DFT results

SnS2 in Fd-3m, -1% uniaxial strain along [110] / PBEsol (remark: doubtful) / mean electronic relative permittivity: 7.350 / long-wavelength refractive index (mean over directions): 2.711; vs experiment: unstrained SnS2 (P-3m1): electronic permittivity = 7.6 (in the basal plane), refractive index = 2.85 (at 589 nm, middle principal value)
MgO (magnesium oxide), +1.6% biaxial strain in the (111) plane / PBE / mean electronic relative permittivity: 3.202 / long-wavelength refractive index (mean over directions): 1.789 / birefringence (extraordinary less ordinary index): -0.009; vs experiment: unstrained MgO (cubic, Fm-3m): electronic permittivity = 2.964; unstrained MgO (periclase, Fm-3m): refractive index = 1.74 (visible light)
Ga2AlPAs2 in P3m1, -0.75% biaxial strain in the (11-20) plane / PBEsol (remark: doubtful) / mean electronic relative permittivity: 11.27 / long-wavelength refractive index (mean over directions): 3.357
tetragonal barium titanate, +1.5% biaxial strain in the (100) plane / PBE / mean electronic relative permittivity: 6.029 / long-wavelength refractive index (mean over directions): 2.455; vs experiment: unstrained BaTiO3 (P4mm): electronic permittivity = 5.76 (approximate, square of visible refractive index 2.4); unstrained BaTiO3 (perovskite, P4mm): refractive index = 2.4
SeTe$_{2}$Zn$_{3}$ in I-4m2, no. 119 / PBEsol (remark: doubtful) / mean electronic relative permittivity: 8.677
ILaS$_{4}$Sc$_{2}$ in P4/mmm, no. 123, -3% uniaxial strain along [100], other dimensions held / PBEsol (remark: doubtful) / mean electronic relative permittivity: 6.451 / long-wavelength refractive index (mean over directions): 2.540
CO$_{2}$Ti$_{2}$ in I-4m2, no. 119, at 3 GPa / PBEsol (remark: doubtful) / mean electronic relative permittivity: 9.320
CaC$_{2}$ (calcium carbide) in I4/mmm, no. 139 / PBEsol / mean electronic relative permittivity: 4.184 / long-wavelength refractive index (mean over directions): 2.046; vs experiment: refractive index = 1.75 (tetragonal, at 589 nm, 298 K)
Br$_{4}$Cd$_{3}$F$_{2}$ in I4/mmm, no. 139 / PBEsol / mean electronic relative permittivity: 3.386 / lowest optical phonon at the zone centre (negative if imaginary): -29.67 cm⁻¹
alpha-cesium chloride in Pm-3m, no. 221 / PBEsol / mean electronic relative permittivity: 2.984; vs experiment: electronic permittivity = 2.6
CdSSe$_{2}$Zn$_{2}$ in P3m1, no. 156, at 1 GPa / r2SCAN / mean electronic relative permittivity: 6.090
AgK$_{5}$Se$_{3}$ in P-62m, no. 189, -1.5% biaxial strain in the (0001) plane / PBEsol (remark: doubtful) / mean electronic relative permittivity: 4.343 / long-wavelength refractive index (mean over directions): 2.084
S$_{2}$Se$_{2}$TeZn$_{5}$ in I-4m2, no. 119 / PBEsol (remark: doubtful) / mean electronic relative permittivity: 7.403 / long-wavelength refractive index (mean over directions): 2.721
InAlCdO4 in R3m / PBEsol (remark: doubtful) / mean electronic relative permittivity: 4.644 / long-wavelength refractive index (mean over directions): 2.155
AlAs (aluminum arsenide), at 1 GPa / PBEsol / mean electronic relative permittivity: 9.489; vs experiment: AlAs (F-43m) at ambient pressure: electronic permittivity = 8.16 (300 K)
half-Heusler HfNiSi, +1.5% biaxial strain in the (001) plane / PBEsol (remark: doubtful) / mean electronic relative permittivity: 19.83 / long-wavelength refractive index (mean over directions): 4.453
HfO2 in P42/nmc / PBE / mean electronic relative permittivity: 5.024 / long-wavelength refractive index (mean over directions): 2.241 / birefringence (extraordinary less ordinary index): -0.119; vs experiment: HfO2 (phase not stated): electronic permittivity = 4 (refractive index squared), refractive index = 2.08 (at 600 nm, 298 K)
Al$_{2}$Ga$_{3}$InP$_{6}$ in P-4m2, no. 115, -1% biaxial strain in the (110) plane / PBEsol (remark: doubtful) / mean electronic relative permittivity: 9.967 / long-wavelength refractive index (mean over directions): 3.157
C$_{2}$Na$_{2}$Pd in P-3m1, no. 164, -1.2% biaxial strain in the (0001) plane / PBEsol (remark: doubtful) / mean electronic relative permittivity: 7.931 / long-wavelength refractive index (mean over directions): 2.816
HgP$_{2}$Rb$_{4}$ in R-3m, no. 166, on the lattice of K4HgP2 / PBEsol (remark: doubtful) / mean electronic relative permittivity: 5.169 / long-wavelength refractive index (mean over directions): 2.273
ordered Hf$_{0.5}$Zr$_{0.5}$S$_{2}$ in P-4m2, no. 115 / PBE (remark: doubtful) / mean electronic relative permittivity: 12.83 / long-wavelength refractive index (mean over directions): 3.583
InAlN2 in P3m1 / PBE (remark: doubtful) / mean electronic relative permittivity: 6.094 / long-wavelength refractive index (mean over directions): 2.469
ClCu$_{3}$S$_{3}$Te in R3m, no. 160, -0.8% biaxial strain in the (10-10) plane / PBE (remark: doubtful) / mean electronic relative permittivity: 10.21 / long-wavelength refractive index (mean over directions): 3.195
chalcopyrite copper aluminum diselenide, +3% biaxial strain in the (001) plane / PBEsol (remark: doubtful) / mean electronic relative permittivity: 8.421 / long-wavelength refractive index (mean over directions): 2.902; vs experiment: unstrained CuAlSe2 (I-42d): electronic permittivity = 6.3 (298 K, from refractive index squared); unstrained CuAlSe2 (chalcopyrite, I-42d): refractive index = 2.6
zinc blende ZnS in F-43m, +2% biaxial strain in the (001) plane / PBEsol / mean electronic relative permittivity: 6.096 / long-wavelength refractive index (mean over directions): 2.469; vs experiment: unstrained ZnS (zincblende, F-43m): electronic permittivity = 5.14; unstrained ZnS (β, F-43m): refractive index = 2.36 (single crystal, at 600 nm)
ordered AlTe$_{0.5}$Se$_{0.5}$ in R3m, no. 160 / PBE+D3(BJ) (remark: doubtful) / mean electronic relative permittivity: 7.697 / long-wavelength refractive index (mean over directions): 2.774
orthorhombic magnesium silicon nitride in Pna2$_{1}$, no. 33, +2.4% biaxial strain in the (010) plane / r2SCAN+D3(BJ)-ATM / mean electronic relative permittivity: 4.123
zinc-blende silver chloride, +1% uniaxial strain along [110] / PBE (remark: doubtful) / mean electronic relative permittivity: 3.761 / long-wavelength refractive index (mean over directions): 1.939; vs experiment: unstrained AgCl (Fm-3m): electronic permittivity = 3.97, refractive index = 2.0965 (at 500 nm, 297.05 K)
ZnO in P42/mnm, +1% biaxial strain in the (001) plane / PBEsol (remark: doubtful) / mean electronic relative permittivity: 5.455 / long-wavelength refractive index (mean over directions): 2.336; vs experiment: unstrained ZnO (P63mc): electronic permittivity = 3.7; unstrained ZnO (zincite, P63mc): refractive index = 2.013 (at 589 nm)
ordered Ga$_{0.5}$Al$_{0.5}$As in Pmn2$_{1}$, no. 31 / PBE (remark: doubtful) / mean electronic relative permittivity: 11.62 / long-wavelength refractive index (mean over directions): 3.409
AgTe$_{2}$Y in P-42$_{1}$m, no. 113 / PBEsol (remark: doubtful) / mean electronic relative permittivity: 12.14 / long-wavelength refractive index (mean over directions): 3.485
Al4PAs2Sb in Pmm2, +2% biaxial strain in the (001) plane / PBEsol (remark: doubtful) / mean electronic relative permittivity: 10.28 / long-wavelength refractive index (mean over directions): 3.207